formula	space group	system	method	remark	result	observed
In3GaAl2N6	P3m1	+2.4% biaxial strain in the (0001) plane, other dimensions held	DD-r²SCANH	-	theoretical direct band gap 1.879 eV	-
Mg2HfO4	C2/m	-	hybrid DFT (HSE06)	-	theoretical direct band gap 5.555 eV	-
CdZn3O4	R3m	-	hybrid DFT (HSE06)	-	theoretical direct band gap 1.631 eV	CdZn3O4 (alloy, P63mc): band gap 2.46 eV (film, near-band-edge luminescence)
K2CsBr3	Immm, No. 71	at 4 GPa	hybrid DFT (HSE06)	-	theoretical direct band gap 5.966 eV	-
SrGe2Cl6	C2/m, No. 12	-	SOGGA	-	theoretical direct band gap 2.908 eV	-
HfK2H6	P-62m, No. 189	+1.5% biaxial strain in the (0001) plane	N12-SX	-	theoretical direct band gap 5.330 eV	-
BaSiF6	R-3m	+3% uniaxial strain along [0001]	r²SCAN+SOC	-	theoretical direct band gap 8.605 eV	-
InBN2	P-4m2, No. 115	-1.5% uniaxial strain along [001]	hybrid DFT (HSE06)	-	theoretical direct band gap 2.100 eV	-
ScRbO2	P6_3/mmc, No. 194	+2% uniaxial strain along [1-100]	CAM-B3LYP	-	theoretical direct band gap 8.700 eV; strain energy 3.661 meV/atom; longitudinal stress in uniaxial tension (+) or compression (−) 3.946 GPa	-
ordered CuIn0.5Al0.5S2	I-42m, No. 121	-	hybrid DFT (HSE06)	-	theoretical direct band gap 1.793 eV; directional harmonic mean hole mass ⟨1/mh*⟩⁻¹ 0.544 mₑ	-
ordered Al0.25In0.75N	Pm-3m, No. 221	-	hybrid DFT (HSE06)	-	theoretical direct band gap 2.713 eV	-
RbAu2PSe4	I222	at 1.5 GPa	DFT (LDA)	doubtful: the gap is so narrow that the bands may be crossed or inverted	theoretical direct band gap 0.047 eV	-